crystal & symmetry & case & method & remark & result & experimental value \\
\hline
PtRhNiAl3 & P4mm & - & optB88-vdW & - & theoretical bandgap energy 0.00 eV & - \\
Cs2In3I2Br3 & C2/m & - & r2SCAN meta-GGA & - & atomic volume 44.1 A^3/atom & - \\
CsGdSeS & P2/m & - & HSE06 hybrid DFT & - & atomic volume 31.7 A^3/atom & - \\
Mn4YBaP4 & #123 & pressure: 4.5 GPa & r2SCAN meta-GGA & doubtful & atomic volume 16.0 A^3/atom & - \\
Cr4MoSr5O15 & #1 & - & PBE+U & - & total magnetic moment per atom 0.00 μ_B/atom & - \\
TaTi3Se8 & #164 & - & r²SCAN+rVV10 & - & E_f -1.21 eV atom⁻¹ & - \\
CuAuLi8 & I41/a & -0.5% biaxial strain in the (001) plane & r²SCAN+SOC & - & atomic volume 15.8 A^3/atom & - \\
cubic double perovskite NbScPb2O6 & - & - & DFT (PBEsol) & - & atomic volume 13.3 A^3/atom & - \\
CdTlF3 & #221 & - & SevenNet-l3i5 (machine-learned potential) & - & E_f -2.07 eV atom⁻¹ & - \\
AlFe3V2 & #123 & - & PBEsol+SOC & - & DOS within ~0.2 eV of E_F 0.849 states/eV per atom; maximum site-projected spin moment 0.835 Bohr magnetons; maximum absolute local orbital moment 0.009 Bohr magnetons & - \\
ZnMnIn2F6 & #225 & - & PBEsol+U & - & reciprocal of the direction-averaged inverse hole effective mass 1.564 m_0; Voigt–Reuss–Hill shear modulus 23.14 GPa; E_Hill 63.16 GPa; elastic stiffness coefficient c11 122.1 GPa; elastic stiffness coefficient c12 55.78 GPa; elastic stiffness coefficient c44 18.11 GPa & - \\
Ru3Ti & #221 & - & GW (G₀W₀@PBEsol) & - & DOS within ~0.2 eV of E_F 1.220 states/eV per atom; ⟨v_F⟩ 4.151 10⁵ m/s & - \\
GaCoF6 & R-3 & - & LDA+U & doubtful: the run may have ended in a false, metastable or unconverged electronic or spin state & DOS within ~0.2 eV of E_F 0.629 states/eV per atom & - \\
GaAlYN3 & #44 & same cell size and shape as YScGaN3 & DFT (PBEsol) & - & reciprocal of the direction-averaged inverse hole effective mass 0.434 m_0 & - \\
CdZn2Sr3Ba3Ge3 & #44 & - & r2SCAN meta-GGA & - & E_f -0.45 eV atom⁻¹ & - \\
ordered Ba0.5Sr0.5O2 & #12 & pressure: 12 GPa & DFT-LDA & - & atomic volume 13.2 A^3/atom & - \\
Mg2CdZnTe4 & I-42m & -2% biaxial strain in the (001) plane & HSE06 hybrid DFT & - & unit-cell parameter a 6.283 Å; lattice parameter c 26.21 Å; ρ 4.729 g/cm3; mean nearest-neighbor separation 2.714 Å; shortest Te–X distance (X in the first shell) 2.663 Å; maximum distance from Te to its first-shell neighbors 2.820 Å & - \\
Sr2MgTe3 & P-3m1 & - & HSE06 hybrid DFT & - & theoretical lowest direct band-gap energy E_dir 2.843 eV; Voigt–Reuss–Hill shear modulus 20.88 GPa; E_Hill 53.14 GPa; elastic stiffness coefficient c11 62.01 GPa; elastic stiffness coefficient c12 26.96 GPa; elastic stiffness coefficient c13 26.41 GPa & - \\
CaPS3 & #148 & +4.5% strain along [1-100], no Poisson relaxation & HSE06+D3 & - & mean nearest-neighbor separation 2.191 Å; shortest Ca–X distance (X in the first shell) 2.850 Å; maximum distance from Ca to its first-shell neighbors 2.958 Å & - \\
TeSe & #1 & - & DFT (PBEsol) & - & Voigt–Reuss–Hill shear modulus 22.83 GPa; E_Hill 56.41 GPa; ν_H 0.235; longitudinal sound velocity v_l (polycrystalline) 3.249 km/s; transverse acoustic velocity v_T in polycrystalline form 1.912 km/s; Debye characteristic temperature from elastic data 209.1 K & - \\
tetragonal CsO2 & - & +2.4% isotropic strain within the (001) plane & r2SCAN meta-GGA & without LO-TO splitting & ω_max(Γ) 1194 cm⁻¹ & unstrained CsO2 (I4/mmm): highest zone-centre phonon 1137 cm⁻¹ (300 K, Raman) \\
CrTiP & #189 & +2.4% isotropic strain within the (0001) plane & MS-B86bl & - & atomic volume 13.1 A^3/atom & unstrained CrTiP (P-62m): volume 12.96 Å³/atom (diffraction) \\
Pd2Sc7Te2 & #44 & - & HSE06 hybrid DFT & - & E_f -0.92 eV atom⁻¹ & - \\
Ga2CdSiAs4 & #121 & - & r2SCAN meta-GGA & - & Debye characteristic temperature from elastic data 326.3 K & - \\